Calculated properties

## HCrO$_2$ [I4/m]
r²SCAN results
cell volume per atom: 10 Å³ per atom
experimental value: HCrO2 (Pmn21): volume = 7.82 Å³/atom (diffraction)

## alpha-cobalt, -1.5% biaxial strain in the (0001) plane
GGA-PBE results
cell volume per atom: 11 Å³ per atom
experimental value: unstrained Co (P63/mmc): volume = 11.08 Å³/atom (diffraction)

## pyrite-type magnesium ditelluride
PET-OMat-S+D3(BJ) (machine-learned potential) results
cell volume per atom: 28 Å³ per atom
experimental value: volume = 28.89 Å³/atom (diffraction)

## Pb$_2$TiSnO$_6$ [Pmm2]
GGA-PBE results
cell volume per atom: 14 Å³ per atom

## CsRbPtI6 [F-43m], -2.4% biaxial strain in the (111) plane
CHGNet 0.3.0 (machine-learned potential) results
cell volume per atom: 42 Å³ per atom

## ScTiC$_2$ [R$\bar{3}$m], +1% uniaxial strain along [0001]
SevenNet-l3i5 (machine-learned potential) results
cell volume per atom: 11 Å³ per atom

## Ta2RuN3 [P-6]
PET-OMat-S (machine-learned potential) results
cell volume per atom: 12 Å³ per atom

## Ba$_3$NiAgHg$_9$ [Pmm2]
GGA-PBE results
cell volume per atom: 29 Å³ per atom

## In$_4$P$_3$As [R3m], -1% biaxial strain in the (0001) plane
PBE+D3(BJ) results
cell volume per atom: 26 Å³ per atom

## NiCdIn$_8$ [C222]
SevenNet-l3i5 (machine-learned potential) results
cell volume per atom: 25 Å³ per atom

## ilmenite potassium metaantimonate
r²SCAN results
cell volume per atom: 15 Å³ per atom
experimental value: volume = 15.11 Å³/atom (diffraction)

## Ga3Al3Sb3Bi2As [Cm], at 1.5 GPa
PET-MAD-S 1.6 (machine-learned potential) results
cell volume per atom: 28 Å³ per atom

## Tb2V6MnAu [P4mm]
GGA-PBE results
cell volume per atom: 18 Å³ per atom

## Au [Im-3m]
DFT-LDA results
cell volume per atom: 17 Å³ per atom
experimental value: Au (Fm-3m): volume = 16.96 Å³/atom (diffraction)

## C14 ZrFe2 [P63/mmc], at 4.5 GPa
SevenNet-l3i5 (machine-learned potential) results
cell volume per atom: 14 Å³ per atom
experimental value: ZrFe2 (Fd-3m) at ambient pressure: volume = 14.83 Å³/atom (diffraction)

## GeBi$_2$S$_2$Te$_2$ [Imm2]
GGA-PBE results
cell volume per atom: 31 Å³ per atom

## LaYV2O6 [P4/mmm]
GGA-PBE results
remark: not the ground state
cell volume per atom: 12 Å³ per atom

## beta-LiAl [Fd-3m], at 12 GPa
PET-MAD-S 1.6 (machine-learned potential) results
cell volume per atom: 13 Å³ per atom

## CaIn2Si2 [P4mm], +0.5% uniaxial strain along [001]
PBE+D3(BJ) results
cell volume per atom: 27 Å³ per atom

## Ti$_5$Te$_4$ [I4/m], at 2 GPa
PET-OMat-S (machine-learned potential) results
cell volume per atom: 21 Å³ per atom
experimental value: Ti5Te4 (I4/m) at ambient pressure: volume = 21.65 Å³/atom (diffraction)

## Al$_4$Te$_2$SeS [Pm], +1% biaxial strain in the (100) plane
GGA-PBE results
cell volume per atom: 29 Å³ per atom

## TaNbCN [Pmn2$_1$]
SevenNet-l3i5 (machine-learned potential) results
cell volume per atom: 11 Å³ per atom

## cassiterite (tin dioxide), at 5 GPa
r²SCAN results
cell volume per atom: 12 Å³ per atom
experimental value: SnO2 (P42/mnm) at ambient pressure: volume = 11.97 Å³/atom (diffraction)

## Sc$_3$Al$_2$N$_5$ [R$\bar{3}$m], -1.5% biaxial strain in the (0001) plane
PET-OMat-S (machine-learned potential) results
cell volume per atom: 10 Å³ per atom

## SnGeO4 [P21/c]
GGA-PBE results
cell volume per atom: 11 Å³ per atom

## spinel ZnGa2O4 [Fd-3m]
GGA-PBEsol results
cell volume per atom: 10 Å³ per atom

## InSbSe$_3$ [R3m]
DFT-LDA results
cell volume per atom: 25 Å³ per atom

## AlCo [C2/m]
GGA-PBEsol results
cell volume per atom: 12 Å³ per atom

## FeNiB$_2$ [Amm2], +2.4% biaxial strain in the (001) plane
GGA-PBE results
cell volume per atom: 8 Å³ per atom

## SnSi$_5$C$_6$ [Cm], +0.75% uniaxial strain along [001]
GFN1-xTB (tight binding) results
cell volume per atom: 12 Å³ per atom

## zinc blende aluminum arsenide, +1.2% uniaxial strain along [001]
SCAN results
cell volume per atom: 23 Å³ per atom
experimental value: unstrained AlAs (F-43m): volume = 22.67 Å³/atom (diffraction)

## zinc telluride (ZnTe) [F$\bar{4}$3m], +2.4% biaxial strain in the (001) plane
BLYP+D3 results
cell volume per atom: 30 Å³ per atom
experimental value: unstrained ZnTe (F-43m): volume = 28.22 Å³/atom (diffraction)